{"formula": "BiNbO4", "sg": "Cmc21", "case": "-1.5% biaxial strain in the (001) plane", "xc": "TASK", "theoretical band gap [eV]": 3.38, "lab value": "unstrained BiNbO4 (phase not stated): band gap = 3.5 eV"}
{"formula": "Mg5SSeTe3", "sg": "R3m", "xc": "r2SCANh", "theoretical band gap [eV]": 2.77}
{"formula": "AgYBa2O4", "sg": "P4/mmm", "xc": "HSEsol", "theoretical band gap [eV]": 3.15}
{"formula": "ZnBaSi", "sg": "P63/mmc", "case": "+1.2% biaxial strain in the (10-10) plane", "xc": "PBEsol", "theoretical band gap [eV]": 0.00}
{"formula": "β-tellurium dioxide", "sg": "Pbca", "case": "at 2 GPa", "xc": "rev-vdW-DF2", "theoretical band gap [eV]": 1.94, "lab value": "TeO2 (Pbca) at ambient pressure: optical gap = 3.7 eV (optical absorption)"}
{"formula": "BaSr3SeTe3", "sg": "Amm2", "case": "+1% biaxial strain in the (010) plane", "xc": "HSE06", "theoretical band gap [eV]": 2.50}
{"formula": "C8H12O4", "sg": "P-1", "xc": "HSE06+D3(BJ)", "theoretical band gap [eV]": 5.09}
{"formula": "Al2PAs", "sg": "R3m", "xc": "evGW0@r2SCAN", "theoretical band gap [eV]": 2.21}
{"formula": "Zn5RuSc", "sg": "P4/mmm", "case": "+2.4% biaxial strain in the (001) plane, other dimensions held", "xc": "HSE06", "theoretical band gap [eV]": 0.00}
{"formula": "spinel Ti2ZnO4", "case": "+1% biaxial strain in the (111) plane", "xc": "PBEsol", "theoretical band gap [eV]": 0.00}
{"formula": "CoNiCuAl2", "sg": "P3m1", "xc": "HSE06", "theoretical band gap [eV]": 0.00}
{"formula": "V2ZrHfSe2Te6", "sg": "Pm", "xc": "MVS", "theoretical band gap [eV]": 0.00}
{"formula": "Pt14MoV", "sg": "Imm2", "xc": "PBEsol", "theoretical band gap [eV]": 0.00}
{"formula": "B2 YMg", "sg": "Pm-3m", "xc": "HSE06", "theoretical band gap [eV]": 0.00}
{"formula": "BiBa2SbO6", "sg": "R-3", "xc": "HSE06", "theoretical band gap [eV]": 2.88}
{"formula": "Cr2MnSiSe6", "sg": "R3", "case": "+1% biaxial strain in the (0001) plane", "xc": "HSE06", "theoretical band gap [eV]": 0.80}
{"formula": "AlGaCdSe2TeS", "sg": "P1", "case": "on the lattice of MgGaAlSe2TeS", "xc": "GW (G₀W₀@r2SCAN)", "theoretical band gap [eV]": 2.74}
{"formula": "scheelite-type lutetium orthovanadate", "sg": "I41/a", "case": "+1% uniaxial strain along [110]", "xc": "vdW-DF2", "theoretical band gap [eV]": 2.49, "lab value": "unstrained LuVO4 (I41/amd): band gap = 3.79 eV (normal-incidence reflectance maximum)"}
{"formula": "Sn2Cd3S3Te2", "sg": "R3m", "xc": "HSE06", "theoretical band gap [eV]": 0.00}
{"formula": "uranyl difluoride (UO2F2)", "sg": "R-3m", "xc": "r²SCAN", "theoretical band gap [eV]": 2.70}
{"formula": "MnCs2F5", "sg": "P4/mmm", "case": "+1.5% biaxial strain in the (001) plane", "xc": "B1WC", "remark": "not the ground state; doubtful", "theoretical band gap [eV]": 2.56}
{"formula": "Rh5Ta3", "sg": "Cmmm", "xc": "PBEsol", "theoretical band gap [eV]": 0.00}
{"formula": "C2H3P5O2", "sg": "P212121", "xc": "HISS", "theoretical band gap [eV]": 1.92}
{"formula": "Rh2RuHf3", "sg": "P4/mmm", "xc": "PBEsol+SOC", "theoretical band gap [eV]": 0.00}
{"formula": "InLaCa2Si", "sg": "I4mm", "case": "-1.5% biaxial strain in the (001) plane", "xc": "r2SCAN+rVV10", "theoretical band gap [eV]": 0.00}
{"formula": "Al3Cu5Pt4", "sg": "P3m1", "xc": "r²SCAN", "theoretical band gap [eV]": 0.00}
{"formula": "InCuIrZr", "sg": "F-43m", "xc": "optPBE-vdW", "theoretical band gap [eV]": 0.00}
{"formula": "Mg3CdPbSeTe4", "sg": "Cm", "xc": "GW (G₀W₀@r2SCAN)", "theoretical band gap [eV]": 2.47}
{"formula": "Ru3AgNi2Pt2", "sg": "Pmm2", "xc": "SG4", "theoretical band gap [eV]": 0.00}
{"formula": "MgHg2STe2", "sg": "Cm", "xc": "r²SCAN", "theoretical band gap [eV]": 0.46}
{"formula": "Cu2AsCl", "sg": "P3m1", "case": "at 3 GPa", "xc": "r2SCAN+D3(BJ)", "theoretical band gap [eV]": 0.00}
{"formula": "TeSe", "sg": "P1", "case": "+1% uniaxial strain along [100], other dimensions held", "xc": "HSE06+D3", "theoretical band gap [eV]": 1.39, "lab value": "unstrained Se0.5Te0.5 (alloy, P3121): optical gap = 0.75 eV (approximate, nominal composition, optical absorption)"}